Simulation summary

[GGA-PBEsol] stannite-type Cu2HgSnTe4, under +0.75% shear between [110] and [001]: minimum optical phonon frequency ω_min at the Γ point (imaginary modes negative) = 36.18 cm⁻¹
[r²SCAN] BAl3Sb4 (R3m), at a pressure of 1.5 GPa: a = 4.176 Å, c = 41.47 Å, mass density = 4.604 g/cm3, nearest-neighbor distance averaged over all atoms = 2.509 Å, shortest bond length from Al to its first coordination sphere = 2.601 Å, distance from aluminum to the furthest atom in its first coordination sphere = 2.657 Å
[GGA-PBEsol] CsRbZnS (F-43m) (remark: doubtful: two programs disagree under PBEsol): static ε_r = 26.2
[r²SCAN] Hg5SSe4 (I-4): E_f = -0.25 eV/atom
[HSE] Pb2Sn2SeTe3 (R3m): a = 4.483 Å, c = 44.32 Å, mass density = 7.193 g/cm3, nearest-neighbor distance averaged over all atoms = 3.104 Å, shortest bond length from Se to its first coordination sphere = 2.977 Å, distance from selenium to the furthest atom in its first coordination sphere = 3.206 Å
[optB88-vdW+SOC] ScIrCoIn (F-43m): density of electronic states g(E) within roughly 0.2 eV on either side of the Fermi level = 0.411 states/eV per atom
[r²SCAN] HfNb3AuIn (P1): cell volume per atom = 18.9 Å³/atom
[SevenNet-l3i5 (machine-learned potential)] CaAl2Ge2O8 (P-3): modulus of rigidity (Hill average) = 37.91 GPa, Young's modulus E in the Hill approximation = 99.30 GPa, C11 = 161.8 GPa, C12 = 74.96 GPa, C13 = 45.21 GPa, C33 = 136.6 GPa
[GGA-PBEsol] Ga2AlB2P5 (R3m), on the lattice of Ga2AlB2As5 (remark: without LO-TO splitting): maximum zone-center phonon frequency (no LO-TO splitting) = 680 cm⁻¹
[TASK] Ag2CaPbBr6 (R3) (remark: doubtful): directionally averaged hole effective mass (harmonic mean) = 1.327 m₀
[revPBE0] Sr2OTe (P4/nmm), on the lattice of Ba2OTe: calculated bandgap = 3.62 eV
[PET-MAD-S 1.6 (machine-learned potential)] BeZnPb2SbPAs2 (P1): B_0 = 56 GPa
[r²SCAN] Sr5SSe4 (I4/mmm), at a pressure of 1 GPa (remark: without LO-TO splitting): maximum zone-center phonon frequency (no LO-TO splitting) = 239 cm⁻¹
[HSE] InSbF6 (C2/m): calculated minimum vertical band gap = 4.905 eV
[PET-OMat-S (machine-learned potential)] Mg2SSe (R-3m): cell volume per atom = 19.3 Å³/atom
[r2SCAN+D3(BJ)+SOC] Zn3PdAg (C2/c), at a pressure of 2.5 GPa: density of electronic states g(E) within roughly 0.2 eV on either side of the Fermi level = 0.263 states/eV per atom
[MS1] Al2AgCu5 (P4/mmm): E_f = -0.19 eV/atom
[GGA-PBEsol] RbKS5 (Cm), on the lattice of RbKSe5: calculated bandgap = 1.17 eV
[PBE0] InAlPAs (P3m1), under +1.5% shear between [1-100] and [0001]: calculated bandgap = 2.36 eV
[r²SCAN] TiTaNbAl5 (P4/mmm): a = 3.948 Å, c = 8.275 Å, mass density = 5.878 g/cm3, nearest-neighbor distance averaged over all atoms = 2.792 Å
[MACE-MPA-0 (machine-learned potential)] CdCoSnSe4 (I-4) (remark: not the ground state): B_0 = 23 GPa
[r2SCAN+rVV10] Sn2SSe2Te (P3m1): minimum optical phonon frequency ω_min at the Γ point (imaginary modes negative) = 22.16 cm⁻¹
[GGA-PBEsol] Cu2CdSiS4 (Pmn21), +1.5% axial strain along [010] at fixed cross-section: minimum optical phonon frequency ω_min at the Γ point (imaginary modes negative) = 51.29 cm⁻¹
[GGA-PBEsol] ZnCN2 (zinc cyanamide) (R-3m): cell volume per atom = 10.5 Å³/atom [observed: ZnCN2 (I-42d): volume 13.16 Å³/atom (293 K, diffraction)]